Computed values

Experimentally, In2O3 (R-3c) has a bulk modulus of 176 GPa (powder, room-temperature X-ray diffraction in a diamond anvil cell). RPBE predicts that rh-indium oxide has a K_0 of 132 GPa.
DFT-PBEsol gives the Pt-Li compound PtLi4 in Im-3m an atomic volume of 19 Å³ per atom.
DFT-PBE gives WTiO4 (tungsten titanium oxide) in Pnc2 (-1.6% [100] uniaxial strain) a calculated E_g of 0.0 eV.
rev-vdW-DF2 gives GeSb2Se4 in R3m a ΔE relative to I-4m2 of -83.44 meV per atom.
SevenNet-l3i5 (machine-learned potential) predicts that ordered Mg0.75Zn0.25O in Cmmm has a θ_D from the mean sound velocity of 682.5 K.
PBE+D3(BJ) gives Ga2NP in P3m1 a DOS within ~0.2 eV of E_F of 0.086 states/eV per atom.
DFT (LDA) predicts that InTe in I4/mcm (+3% biaxial strain in the (001) plane) has a strain energy per atom of 7.830 meV per atom and a half-trace of the in-plane stress tensor (compression negative) of 1.386 GPa.
DFT-PBE gives Cs2PbGeI6 in P4/mmm a m_h* (harmonic average over directions) of 0.114 m_e.
PBE+D3(BJ) predicts that melonite (nickel ditelluride) (-0.75% isotropic strain within the (10-10) plane) (remark: without LO-TO splitting) has an ω_max(Γ) of 225 1/cm.
PET-OMAD-S (machine-learned potential) predicts that Ta3Nb5N8 in Imm2 (+2.4% uniaxial strain along [001], other dimensions held) has a strain energy per atom of 9.066 meV per atom and a σ_uniaxial (tensile > 0) of 11.35 GPa.
PET-OMat-S (machine-learned potential) gives tantalum pentoxide in Pmm2 (-3.6% [010] uniaxial strain) a strain energy per atom of 11.62 meV per atom and a σ_uniaxial (tensile > 0) of -8.401 GPa.
MS2 gives Ag3PS3 in R3c (keeping the Ag3AsS3 lattice) a m_h* (harmonic average over directions) of 0.641 m_e.
DFT-PBEsol gives PbSn4S5 in I4/mmm a formation energy of -0.5 eV/atom.
DFT-PBEsol predicts that Cd3SeTe2 in I-4m2 (+0.8% isotropic strain within the (001) plane) has a strain energy per atom of 0.436 meV per atom and a half-trace of the in-plane stress tensor (compression negative) of 0.322 GPa.
HSE06@PBE gives Mg2ZrSnO6 (magnesium zirconium tin oxide) in P4/mmm a calculated direct gap E_g,dir of 2.351 eV.
DFT-PBEsol gives defect chalcopyrite zinc gallium telluride (remark: doubtful) a static k value of 14.
rev-vdW-DF2 gives SbB5P6 in Amm2 (keeping the AlB5P6 lattice) a DOS within ~0.4 eV of E_F of 0.292 states/eV per atom.
DFT-PBEsol predicts that the Rh-Co compound RhCo in R-3m (+1.6% [0001] uniaxial strain) has a ⟨ε_⊥⟩ of -0.271 %.
MACE-MPA-0 (machine-learned potential) gives CaCuOS in Pmmm an atomic volume of 17 Å³ per atom.
DFT (LDA) gives a nanosheet of HgGeTe2 (isotropic in-plane strain of -1.2%) (remark: doubtful) a WF of 5.2 eV.
DFT-PBEsol gives GaAlPAs in Pmm2 (-0.5% biaxial strain in the (001) plane) a calculated E_g of 1.2 eV.
DFT (LDA) predicts that Sn2Ge5S7 in C2/m has a formation energy of -0.4 eV/atom.
rev-vdW-DF2 gives MgPbO2 (magnesium lead oxide) in P4mm an atomic volume of 18 Å³ per atom.
optB86b-vdW gives Ni2In3 in P-3m1 (+1% biaxial strain in the (11-20) plane) a DOS within ~0.2 eV of E_F of 0.331 states/eV per atom.
PET-OMat-S (machine-learned potential) gives Hg4SeS3 in P-43m a K_0 of 48 GPa.
When unstrained Mn2N (orthorhombic, Pbcn) is measured, the ordered moment is 1.6 μB (for Mn, 120 K). DFT-PBE gives ζ-dimanganese nitride (+1.2% [001] uniaxial strain) a DOS within ~0.4 eV of E_F of 0.761 states/eV per atom, an electron spin polarization in an energy window around E_F of 3.77 %, a max. atomic spin moment m_s of 1.895 Bohr magnetons, a strain energy per atom of 0.954 meV per atom and a σ_uniaxial (tensile > 0) of 2.845 GPa.
DFT-PBE gives CoNiSi2 in P21 (-1% uniaxial strain along [001]) a lattice parameter along the a axis of 4.475 Å, a unit-cell edge length b of 4.479 Å, a c-axis lattice parameter of 4.424 Å, a calculated density of 6.509 g/cm³, an average nearest-neighbour interatomic distance of 2.336 Å and a minimum first-shell coordination distance d_min of Si of 2.315 Å.
DFT-PBEsol predicts that germanium dioxide in P63/mmc (remark: doubtful) has a m_h* (harmonic average over directions) of 2.039 m_e.
r2SCAN0 predicts that PbSi3C4 in P3m1 (-0.75% [11-20] uniaxial strain) has a calculated direct gap E_g,dir of 2.646 eV.
LDA+SOC gives ordered W0.5Mo0.5Te2 in P-6m2 (+0.5% isotropic strain within the (0001) plane) a m_h* (harmonic average over directions) of 0.389 m_e.
DFT-PBE gives TiFe3O6 (titanium iron oxide) in R3 a magnetic moment per atom of 0.4 μ_B/atom.
DFT-PBE gives ordered Ga0.8Al0.2As0.6Sb0.4 in Cm (-0.8% isotropic strain within the (001) plane) an atomic volume of 26 Å³ per atom.